Simulation summary

VASP (PBEsol with hybrid band edges) gives ZnO, doped with 10^18.6 cm⁻³ Li, grown at 800 °C with anion share 0 and 10^−1 bar of hydrogen, annealed at 750 °C (remark: hydrogen from H2 or its compound with the anion, whichever gives it the lower chemical potential) an E<sub>F</sub> (T = 300 K) of 3.01 eV and an acceptor energy level of 0.400 eV. Our DFT code (PBEsol) predicts that Cu: the Cu(100) surface with 2 Cu and 1 Si added, structure e8940f has an energy referenced to the starting point of -0.15 eV. r2SCAN meta-GGA gives Ca<sub>4</sub>Cu<sub>3</sub>P<sub>3</sub> (R3m, No. 160) a volume of 21.0 Å3/atom. r2SCAN+rVV10 predicts that TlSc<sub>2</sub>InS<sub>4</sub> (R-3m, No. 166) has a D<sub>calc</sub> of 4.90 g/cm3, a signed distance to the hull of all other phases (positive above) of 42 meV atom⁻¹ and a cohesive energy of 4.76 eV atom⁻¹. r2SCAN meta-GGA predicts that RhGe (P6/mmm, No. 191) (treated as non-magnetic) has a volume of 16.5 Å3/atom. Experiment gives RhGe (Pnma) a volume of 15.01 Å³/atom (diffraction). r2SCAN meta-GGA predicts that BaCaSiO<sub>4</sub> (Pnma, No. 62) has a D<sub>calc</sub> of 4.35 g/cm3, a signed distance to the hull of all other phases (positive above) of 24 meV atom⁻¹ and a cohesive energy of 6.16 eV atom⁻¹. r2SCAN meta-GGA predicts that the (10-12) surface plane of Nd<sub>2</sub>ZrC<sub>2</sub>Se (P6<sub>3</sub>/mmc, No. 194) has a specific surface energy of 0.90 J/m². r2SCAN meta-GGA gives ZrHg<sub>3</sub> (Pm-3m, No. 221) an E<sub>form</sub> of -0.12 eV atom⁻¹. HSE06 hybrid DFT gives CaBe<sub>2</sub>As<sub>2</sub> (P-3m1, No. 164) a calculated min. direct gap of 2.15 eV. r2SCAN+D4 predicts that HgCd<sub>2</sub>Cl<sub>6</sub> (P-1, No. 2) has a volume of 25.7 Å3/atom. DFT (PBE) predicts that the (10-11) surface plane of BaRh<sub>2</sub> (P6/mmm, No. 191) has a specific surface energy of 0.76 J/m². Our DFT code (PBEsol) predicts that Si: silicon with 2 Si added, in charge state +2, structure e00ec6 has an energy referenced to the starting point of -0.53 eV. RPBE predicts that palladium (111) held at 200 °C has an ε<sub>d</sub> of -1.72 eV and an energy change of the most favourable swap with the second atomic layer of 0.00 eV. Our DFT code (PBEsol) predicts that HfO2: monoclinic HfO2 with 2 N added and 1 O removed, in charge state −2, structure 467a23 has an energy referenced to the starting point of 0.51 eV. DFT (PBE) predicts that BaSrPtAg (Pmmn, No. 59) has a D<sub>calc</sub> of 6.92 g/cm3, a signed distance to the hull of all other phases (positive above) of 22 meV atom⁻¹, a cohesive energy of 3.44 eV atom⁻¹ and a N(E<sub>F</sub>) of 0.59 per eV per atom. VASP (RPBE) predicts that the Pt(111) surface has an ε<sub>d</sub> of -1.98 eV, an energy change of the most favourable swap with the second atomic layer of 0.00 eV and an oxygen reduction overpotential of 0.635 V. rev-vdW-DF2 predicts that the (103) surface plane of CaPb<sub>2</sub>I<sub>6</sub> (I-4m2, No. 119) (remark: perhaps lowered by a distortion) has a specific surface energy of 0.13 J/m². r2SCAN+rVV10 gives the (110) surface of TlSe-type InGaTe2 (I4/mcm) an ionisation energy of 4.30 eV. r2SCAN meta-GGA predicts that KYO<sub>2</sub> (R-3m, No. 166) has an E<sub>form</sub> of -3.02 eV atom⁻¹. r2SCAN meta-GGA gives the (100) surface plane of CaNiSi<sub>2</sub> (Cmcm, No. 63) (treated as non-magnetic) a specific surface energy of 1.23 J/m². r2SCAN meta-GGA gives Sm<sub>2</sub>Cu<sub>3</sub>Sn<sub>6</sub> (I4mm, No. 107) an E<sub>form</sub> of -0.38 eV atom⁻¹. DFT (PBEsol) gives Ho<sub>2</sub>NiAu<sub>2</sub>Sb<sub>2</sub> (P-4m2, No. 115) (remark: 4f moments left out) a magnetization M of 0.00 Bohr magnetons per atom. r2SCAN meta-GGA gives B1 LuN an E<sub>form</sub> of -2.07 eV atom⁻¹. Experimentally, it has a formation enthalpy of -72.2 kcal/mol (NaCl type). VASP (PBE, half hole) gives the NC-Si-CH<sub>2</sub>-Si-NH<sub>2</sub> dimer configuration (strain ε = −1%) a Si 2p CLS (right atom) of 0.63 eV. Our DFT code (PBEsol) predicts that MgO: MgO with 2 B and 1 C added, and 1 Mg removed, in charge state −2, structure 522686 has an energy referenced to the starting point of 0.14 eV. DFT (PBE) predicts that the (11-20) surface plane of stumpflite (PtSb) has a specific surface energy of 0.61 J/m². VASP (mBJ) predicts that a 1.7-µm-thick Ga<sub>2</sub>AsP layer doped at 1 × 10¹⁵ cm⁻³ has a reverse breakdown voltage V<sub>BR</sub> of 75.1 V, an ionization threshold energy for electrons of 3.16 eV and an electron drift velocity at breakdown of 0.580 10⁷ cm/s. VASP (PBE) predicts that the SV⁰ defect in cubic SiC with C at the cap position and Ge at the side and back positions at a strain of (−2, +2, +2)% has an axial zero-field splitting (ZFS) constant D of 1763 MHz, an E of 6.84 MHz, an isotropic hyperfine coupling of ¹³C at C1 of 60.9 MHz and an electron–nuclear dipolar coupling b for the ¹³C nucleus at C1 of 18.5 MHz. r2SCAN meta-GGA predicts that LiSr<sub>4</sub>B<sub>3</sub>N<sub>6</sub> (Im-3m, No. 229) has a D<sub>calc</sub> of 3.81 g/cm3, a signed distance to the hull of all other phases (positive above) of -39 meV atom⁻¹ and a cohesive energy of 5.28 eV atom⁻¹. As measured, it has a density of 3.797 g/cm³ (cubic, X-ray density). r2SCAN meta-GGA gives NaGa<sub>2</sub>F<sub>7</sub> (C2, No. 5) an E<sub>form</sub> of -2.94 eV atom⁻¹. DFT (PBE) gives the Σ5(210) grain boundary in copper with segregated zirconium an E<sub>seg</sub> of -1.43 eV per solute, an embrittling potency ΔE<sub>emb</sub> of -0.869 eV per solute, a ΔE<sub>seg</sub> of the most weakly bound solute of -1.43 eV and a grain boundary excess volume per unit area of 0.904 Å. HSE06 hybrid DFT gives ReTeSe (P-1, No. 2) a calculated energy gap of 1.21 eV.